Computed values

- ZnHg3S2Te2 (R3m): DFT-LDA mean atomic volume 27.5 Å3/atom
- Na2LiAs (P6_3/mmc): DFT (PBEsol) c13 10.41 GPa, c33 53.20 GPa, c44 17.33 GPa, Poisson's ratio from the Hill-averaged bulk and shear moduli 0.199, isotropic aggregate VP 4.705 km s⁻¹, S-wave velocity of the polycrystalline material 2.885 km s⁻¹
- Ti2N (dititanium nitride) (Pnnm), keeping the Hf2N lattice: HSE06 hybrid DFT calculated Eg 0.00 eV
- Eu4O4SeS (C2/m): MVS average DOS within approximately ±0.4 eV of the Fermi level 0.623 states/eV per atom, DOS spin polarization near EF 96.15 %, highest spin magnetic moment among all atomic sites 5.995 Bohr magnetons
- CdSnAsSb (R3m): HSE06 hybrid DFT mean atomic volume 31.7 Å3/atom
- MgCd2Sn (P4/mmm), on the lattice of MgAg2Sn: DFT-LDA calculated Eg 0.00 eV
- InGaAlSb3 (Cc): r2SCAN meta-GGA D_calc 5.147 g/cm³, ⟨dNN⟩ 2.687 Å, a 7.694 Å, b-axis length 13.34 Å, unit-cell parameter c 7.693 Å, conventional unit cell angle β 109.5 deg
- Cu2SiS3 (Cmc21): HSE06 hybrid DFT calculated lowest direct bandgap 2.735 eV; vs experiment: Cu2SiS3 (Cc): band gap = 2.56 eV (powder)
- Ti4PdAg (Cmmm): SevenNet-0 (machine-learned potential) heat of formation -0.29 eV/atom
- Nb4B2SnTe (P-6m2), [11-20] axis strained uniaxially by +2.4%: DFT (PBEsol) (remark: without LO-TO splitting) ω_max(Γ) 636 cm⁻¹
- Mg3Zn2O5 (R-3m): DFT (PBEsol) bulk modulus B 168 GPa
- ErWO4 (Cmmm): PET-OMat-S (machine-learned potential) mean atomic volume 13.3 Å3/atom
- Sc4S7O (Cm): r2SCAN meta-GGA average nearest-neighbor distance for oxygen atoms 1.679 Å, average nearest-neighbor distance for sulfur atoms 2.288 Å
- IrPtCu2Al4 (Cmm2): r2SCAN meta-GGA mean atomic volume 13.5 Å3/atom
- cubic calcium hexafluorozirconate (Fm-3m): r2SCAN meta-GGA mean atomic volume 19.4 Å3/atom
- TiRu2In (Fm-3m): r2SCAN meta-GGA mean atomic volume 15.4 Å3/atom